With MS0, we obtain for MgInF5 (Immm) a V/N of 13.7 Å^3/atom. With PET-OMAD-S (machine-learned potential), we obtain for ZrNiGe (P4/nmm) a V/N of 15.5 Å^3/atom. With r2SCAN meta-GGA, we obtain for Si (Ia-3) (+1.5% uniaxial strain along [110]) a V/N of 18.5 Å^3/atom. Experiment gives unstrained Si (Ia-3) a volume of 18.26 Å³/atom (diffraction). Calculations on Fe5BGe2 (I4/mcm) with PET-OMat-S (machine-learned potential) yield a V/N of 11.3 Å^3/atom. With DFT (PBEsol), we obtain for Ag2CuAu9 (C2/m) (-0.75% biaxial strain in the (100) plane) a V/N of 16.4 Å^3/atom. Calculations on ordered Sn0.75Ge0.25Se (R3m) (+0.5% uniaxial strain along [0001]) with PET-MAD-S 1.6 (machine-learned potential) yield a V/N of 28.4 Å^3/atom. Calculations on Ag4Au4Al (Cm) (-2% biaxial strain in the (001) plane) with HSE06 hybrid DFT yield a V/N of 17.1 Å^3/atom. With rev-vdW-DF2, we obtain for SnGeSSe3 (P3m1) (+2.4% biaxial strain in the (0001) plane) (remark: doubtful: it relaxed to a cell whose proportions differ from the given one's by over 8%) a V/N of 23.6 Å^3/atom. Calculations on Zr2Ta2C3 (C2/m) with r2SCAN meta-GGA yield a V/N of 13.7 Å^3/atom. With r2SCAN meta-GGA, we obtain for ScTaN2O (P4mm) (at 10 GPa) a V/N of 12.5 Å^3/atom. Calculations on SiO2 (silica) (I4/m) with PET-MAD-S 1.6 (machine-learned potential) yield a V/N of 9.4 Å^3/atom. When SiO2 (P3221) is measured, the volume is 12.55 Å³/atom (diffraction). With PET-OMat-S (machine-learned potential), we obtain for Pd5AuBi4 (Immm) (at 6 GPa) a V/N of 20.6 Å^3/atom. Calculations on InBiSe2 (R3m) (R3m order with 55% unlike pairs) with DFT (PBEsol) yield a V/N of 27.8 Å^3/atom. With r2SCAN meta-GGA, we obtain for W3Ru3AgAl (Pmm2) a V/N of 15.0 Å^3/atom. Calculations on Al4BN4Sb (R3m) (at 1 GPa) with r2SCAN meta-GGA yield a V/N of 12.4 Å^3/atom. Calculations on MgCd2Zn3Te6 (Pmm2) with r2SCAN meta-GGA yield a V/N of 31.6 Å^3/atom. With r2SCAN meta-GGA, we obtain for Cs2ReF6 (cesium hexafluororhenate(IV)) (P-3m1) a V/N of 18.8 Å^3/atom. Calculations on TiPt7 (I4/mmm) (+0.5% biaxial strain in the (001) plane) with GFN1-xTB (tight binding) yield a V/N of 16.9 Å^3/atom. With HSE06 hybrid DFT, we obtain for GaAl2As3 (P3m1) (+1.2% biaxial strain in the (0001) plane) a V/N of 23.3 Å^3/atom. Calculations on Ir3Sn4 (C2/m) (-3.6% uniaxial strain along [100]) with r2SCAN meta-GGA yield a V/N of 19.9 Å^3/atom. Calculations on LaPt2Zn3 (P6/mmm) with r2SCAN meta-GGA yield a V/N of 18.1 Å^3/atom. Calculations on Zn6Hg2S6TeSe (Imm2) (-0.8% biaxial strain in the (001) plane) with HSE06 hybrid DFT yield a V/N of 22.7 Å^3/atom. Calculations on Cr3Fe (Cmcm) (-2.4% biaxial strain in the (001) plane) with PET-OMat-S (machine-learned potential) yield a V/N of 11.1 Å^3/atom. With DFT (PBEsol), we obtain for CoPt4Fe3 (I4/mmm) (remark: not the ground state; doubtful) a V/N of 13.3 Å^3/atom. With PET-OMAD-S (machine-learned potential), we obtain for MgGeO3 (Pbca) (-2.25% biaxial strain in the (001) plane) a V/N of 11.1 Å^3/atom. Experiment gives unstrained MgGeO3 (C2/c) a volume of 10.88 Å³/atom (293 K, diffraction). Calculations on ordered GaTe0.5S0.5 (P-3m1) (+0.8% uniaxial strain along [1-100]) with MACE-MPA-0+D3(BJ) (machine-learned potential) yield a V/N of 25.8 Å^3/atom. Calculations on TiSnS2Te2 (P-3m1) with DFT-LDA (remark: doubtful: it relaxed to a cell whose proportions differ from the given one's by over 8%) yield a V/N of 22.6 Å^3/atom. Calculations on scheelite-type calcium molybdate (I41/a) with SevenNet-0 (machine-learned potential) yield a V/N of 13.6 Å^3/atom. As measured, it has a volume of 12.98 Å³/atom (diffraction). Calculations on CTe2 (carbon ditelluride) (Pnma) with DFT-LDA yield a V/N of 30.8 Å^3/atom. With N12, we obtain for Nb6GaSn (Pm-3) a V/N of 17.6 Å^3/atom. Calculations on NaCaSbCl6 (P312) with HSE06 hybrid DFT yield a V/N of 28.8 Å^3/atom. With DFT (PBEsol), we obtain for ZnBiAlSeTe3 (P1) a V/N of 30.3 Å^3/atom.